We ran rVV10 on SbBN2 (Amm2) (in the AlBN2 lattice) and found that its density of states within about 0.4 eV of the Fermi energy is 0.307 states/eV per atom. We ran PBE on Ni3Cu3Sb2 (Pmm2) and found that its density of states within about 0.2 eV of the Fermi energy is 0.526 states/eV per atom. When Cd3Zn2S3Se2 (R3m) ([1-100] axis strained uniaxially by -1.5%) is calculated with mBJ, the electron effective mass is 0.22 m_e. When a free-standing 2D crystal of GeO is calculated with PBE, the E_vac − E_VBM is 5.57 eV. When B2 LaHg is calculated with PBEsol (remark: doubtful), the cell volume per atom is 28.5 Å³ per atom. Experiment gives it a volume of 28.85 Å³/atom (diffraction). We ran PBEsol on Cu4GaTaO8 (I-4m2) and found that its cell volume per atom is 11.5 Å³ per atom. We ran r²SCAN on LaPrZn6Si4 (P6/mmm) (-2.4% biaxial strain in the (0001) plane) and found that its theoretical bandgap is 0.00 eV. We ran PBE on TaNbC2 (Cm) and found that its density of states within about 0.2 eV of the Fermi energy is 0.830 states/eV per atom. We ran PBE on a free-standing 2D crystal of Al2SeS (+1% in-plane biaxial strain) and found that its E_vac − E_VBM is 5.93 eV. When Sn4S7Se (R3m) is calculated with PBE, the ΔHf is -0.36 eV atom⁻¹. When ScAlN2 (Cm) (-3% uniaxial strain along [001]) is calculated with r²SCAN, the cell volume per atom is 12.0 Å³ per atom. When Pb2SnTiO6 (Pmm2) is calculated with PBE, the electron effective mass is 0.60 m_e. We ran PBE on AlIn3Sb4 (P-43m) and found that its ΔHf is -0.13 eV atom⁻¹. We ran PET-OMat-S (machine-learned potential) on Mn3Co3Ni2N2 (Pmmm) and found that its arithmetic mean of the Voigt and Reuss shear moduli is 70.78 GPa, its polycrystalline Young's modulus (Hill) is 178.7 GPa and its energy per atom referenced to the P-4m2 atomic arrangement is -8.711 meV per atom. We ran optB88-vdW on 3R-MoS2 (R3m) (at 2 GPa) and found that its lowest optical phonon frequency at Γ (imaginary shown as negative) is 279.4 1/cm. We ran optB88-vdW on CdSnBr4 (C2/m) (remark: doubtful: it includes the strain energy of another functional's geometry) and found that its ΔHf is -1.10 eV atom⁻¹. When Sr2CuWO6 (Fm-3m) is calculated with WC (remark: doubtful: the run may have ended in a false, metastable or unconverged electronic or spin state), the net magnetic moment μ is 0.00 μ_B/atom. When α-Ca is calculated with AM05, the density of states within about 0.2 eV of the Fermi energy is 1.292 states/eV per atom and the avg. Fermi velocity vF is 3.690 10⁵ m/s. We ran PBEsol on Ag2PbP2O7 (P-1) ([100] axis strained uniaxially by -3%) and found that its lattice parameter a is 5.126 Å, its lattice parameter b is 6.800 Å, its unit-cell edge length c is 10.34 Å, its ρ is 6.114 g/cc, its avg. NN distance rNN is 1.729 Å and its minimum first-shell distance around O is 1.514 Å. Experiment gives Ag2PbP2O7 (P-1) a = 5.502, b = 7.008, c = 10.018 Å (diffraction, on the paper's own axes). When W2Ta3 (Fmmm) ([100] axis strained uniaxially by -3%) is calculated with r²SCAN, the density of states within about 0.2 eV of the Fermi energy is 0.823 states/eV per atom, the energy difference ΔE with respect to the unstrained lattice is 12.76 meV per atom and the uniaxial stress (tension positive) is -7.863 GPa. When CrGa4 (Im-3m) is calculated with PET-OMat-S (machine-learned potential), the ΔHf is -0.13 eV atom⁻¹. We ran SevenNet-l3i5 (machine-learned potential) on CsLuTi2O6 (Amm2) (under 6 GPa) and found that its cell volume per atom is 12.3 Å³ per atom. When Hf2Ti2CN3 (Pmm2) ((010) biaxial strain, ε = +3%) is calculated with PBE, the cell volume per atom is 11.4 Å³ per atom. When Sr2BrI3 (P3m1) is calculated with LDA (remark: doubtful: it includes the strain energy of another functional's geometry), the ΔHf is -2.14 eV atom⁻¹.